| Compound | Symmetry | measured | Method | Result |
|---|---|---|---|---|
| BaTiSi3O9 | P-6c2 | bulk modulus 117.9 GPa (benitoite, low-pressure hexagonal, single crystal, single-crystal X-ray diffraction compression) | r2SCAN | pressure coefficient of the band gap dE_g/dP 37.4 meV/GPa; theoretical volume deformation potential of the band gap aV -4.49 eV; theoretical derivative of the smallest direct gap with respect to ln V -5.02 eV; bulk modulus (K) 120 GPa |
| RbCd(CO3)F | P-6m2 | - | r2SCAN | pressure coefficient of the band gap dE_g/dP 80.4 meV/GPa; theoretical volume deformation potential of the band gap aV -5.38 eV; theoretical derivative of the smallest direct gap with respect to ln V -5.39 eV; bulk modulus (K) 66.9 GPa |
| SrYAlSe4 | P21/m | - | r²SCAN+rVV10 | pressure coefficient of the band gap dE_g/dP -75.4 meV/GPa; theoretical volume deformation potential of the band gap aV 3.06 eV; theoretical derivative of the smallest direct gap with respect to ln V 1.35 eV; bulk modulus (K) 40.6 GPa |
| Mg30NiFeO32 | P4/mmm | - | r²SCAN+U | pressure coefficient of the band gap dE_g/dP 6.1 meV/GPa; theoretical volume deformation potential of the band gap aV -1.02 eV; volume scaling exponent of the magnetic moment 0.03; bulk modulus (K) 168 GPa |